ordered ZnGe0.5Si0.5N2 [I-42m], P_N, 1 in 16 / r2SCAN / calculated largest gap near E_F 0.934 eV / calculated electronic gap between occupied and empty levels 0.934 eV
In7RuSb8 [Fmm2], close pair / HISS (remark: doubtful) / calculated largest gap near E_F 0.792 eV / calculated electronic gap between occupied and empty levels 0.792 eV
manganese tin oxide Mn4SnO8 [C2/m] / HSE06 (remark: not the ground state) / calculated largest gap near E_F 2.300 eV / calculated electronic gap between occupied and empty levels 2.300 eV / highest spin moment of any atom 3.805 μB
In2Ga4PAs5 [Cm], Al_In (next to 2 As and 2 P), 1 in 6 / PBEsol / calculated largest gap near E_F 0.328 eV / calculated electronic gap between occupied and empty levels 0.328 eV
CdNiC2O6 [R-3], Pt_Ni, 1 in 7 / HSE06 / calculated largest gap near E_F 3.398 eV / calculated electronic gap between occupied and empty levels 3.398 eV / net spin magnetic moment per cell 12 μB / highest spin moment of any atom 1.772 μB
calcium lead hafnium oxide CaPbHf2O6 [Imm2], V_O⁰ (site 1 of 3), 40-atom cell / HSE06 / calculated largest gap near E_F 2.288 eV / calculated electronic gap between occupied and empty levels 1.818 eV
cadmium zinc sulfide Cd2ZnS3 [Cm], As_S (site 5 of 6), 1 in 18 / r2SCAN / calculated largest gap near E_F 1.182 eV / calculated electronic gap between occupied and empty levels 0.167 eV
ordered Mg0.25Zn0.75S0.5Te0.5 [P3m1], Al_Mg (next to 3 S and 1 Te), 1 in 6 / SCAN+rVV10 (remark: doubtful) / calculated largest gap near E_F 0.390 eV
beta-TeO3 / mBJ / calculated largest gap near E_F 2.731 eV / calculated electronic gap between occupied and empty levels 2.731 eV; vs observed: band gap 3.25 eV (VF3-type rhombohedral (phase I, beta-TeO3), powder)
ordered GeS0.125Se0.875 [Cm], Cu_i⁰, 32-atom cell / HSE06 / calculated largest gap near E_F 0.955 eV / calculated electronic gap between occupied and empty levels 0.000 eV
Ga5AlP2As4 [Pmm2], Ge substituting for Ga (site 4 of 5), 1 in 10 / PBEsol / calculated largest gap near E_F 0.570 eV / calculated electronic gap between occupied and empty levels 0.000 eV
BaMgPF [P4/nmm], neutral Mg vacancy, 64-atom cell / HSE06 / calculated largest gap near E_F 1.841 eV / net spin magnetic moment per cell 2 μB / highest spin moment of any atom 0.179 μB
rutile-type ZrO2 [P42/mnm], F_O, 25% F / WC / calculated largest gap near E_F 2.902 eV / calculated electronic gap between occupied and empty levels 0.000 eV; vs observed: undoped ZrO2 (phase not stated): band gap 5.8 eV
strontium vanadium oxide SrV3O7 [Pmmn] / PBEsol / calculated largest gap near E_F 1.947 eV / calculated electronic gap between occupied and empty levels 0.615 eV
KIO3 [R3] / DSH / calculated largest gap near E_F 5.883 eV / calculated electronic gap between occupied and empty levels 5.883 eV; vs observed: KIO3 (P1): optical gap 4.02 eV (single crystal, 298 K, optical absorption edge)
potassium phosphide K2P3 [Fmmm], V_P⁰ (4-fold site), 30-atom cell / HSE06 / calculated largest gap near E_F 0.729 eV / calculated electronic gap between occupied and empty levels 0.729 eV / net spin magnetic moment per cell 1 μB / highest spin moment of any atom 0.150 μB
GdNbO4 [C2/c] / PBEsol+U / calculated largest gap near E_F 3.493 eV / calculated electronic gap between occupied and empty levels 3.493 eV; vs observed: optical gap 4.93 eV (from a fit that allows for excitons, at an unstated temperature, by diffuse reflectance, on a powder)
SbAuF6 [P-1] / r2SCAN / calculated largest gap near E_F 1.752 eV / calculated electronic gap between occupied and empty levels 1.752 eV
cubic WO3, Pt_W, 25% Pt / revTPSS / calculated largest gap near E_F 1.427 eV / calculated electronic gap between occupied and empty levels 0.000 eV; vs observed: undoped WO3 (P21/c): band gap 2.7 eV
CdZn4Te5 [Cm] / GW (G0W0 from PBEsol) / calculated largest gap near E_F 1.742 eV / calculated electronic gap between occupied and empty levels 1.742 eV
ZrSiO4 [I41/amd], C_O, 1 in 24 / HSE06 / calculated largest gap near E_F 2.717 eV / calculated electronic gap between occupied and empty levels 2.717 eV / net spin magnetic moment per cell 2 μB / highest spin moment of any atom 0.909 μB; vs observed: undoped ZrSiO4 (body-centred tetragonal, I41/amd): band gap 6.5 eV (approximate experimental value)
manganese tin sulfide Mn2SnS6 [C2/m] / HISS / calculated largest gap near E_F 0.589 eV / calculated electronic gap between occupied and empty levels 0.589 eV / highest spin moment of any atom 3.612 μB
barium bismuth tantalum oxide Ba2BiTaO6 [R-3], Bi_Ta⁰, 40-atom cell / r2SCAN / calculated largest gap near E_F 0.325 eV / calculated electronic gap between occupied and empty levels 0.310 eV; vs observed: Ba2BiTaO6 (R-3): band gap 3.2 eV (film, 40 nm, optical absorption)
cadmium zinc oxide Cd2ZnO3 [Imm2], S_O (next to 3 Cd and 1 Zn), 6.67% S / HSE06 / calculated largest gap near E_F 1.272 eV / calculated electronic gap between occupied and empty levels 1.272 eV
ordered Sn0.0625Ge0.75Si0.1875 [Pm], Ge_Si⁰ (site 3 of 3), 32-atom cell / r²SCANh / calculated largest gap near E_F 0.728 eV / calculated electronic gap between occupied and empty levels 0.728 eV
M'-LuTaO4 [P2/c] / AM05+SOC / calculated largest gap near E_F 3.934 eV / calculated electronic gap between occupied and empty levels 3.934 eV
In2Ga3As2Sb3 [Cm] / revPBE0 / calculated largest gap near E_F 0.936 eV / calculated electronic gap between occupied and empty levels 0.936 eV
ZnIn2GeO6 [C2/m] / r2SCAN / calculated largest gap near E_F 1.286 eV / calculated electronic gap between occupied and empty levels 1.286 eV
zinc-blende BN, Fe_B, 1 in 27 / DD-PBE0 (remark: doubtful) / calculated largest gap near E_F 3.326 eV; vs observed: undoped BN (cubic, F-43m): band gap 6.36 eV (indirect)
Tl2CrFeF6 [I4/mmm], neutral Fe interstitial, 30-atom cell / HSE06 / calculated largest gap near E_F 0.782 eV / calculated electronic gap between occupied and empty levels 0.782 eV / net spin magnetic moment per cell 26 μB / highest spin moment of any atom 3.734 μB
chalcopyrite CdSiAs2 [I-42d] / LAK / calculated largest gap near E_F 1.490 eV / calculated electronic gap between occupied and empty levels 1.490 eV; vs observed: band gap 1.6 eV
indium aluminum phosphide In2AlP3 [Pm], V_P⁰ (site 6 of 6), 24-atom cell / HSE06 / calculated largest gap near E_F 0.669 eV / calculated electronic gap between occupied and empty levels 0.000 eV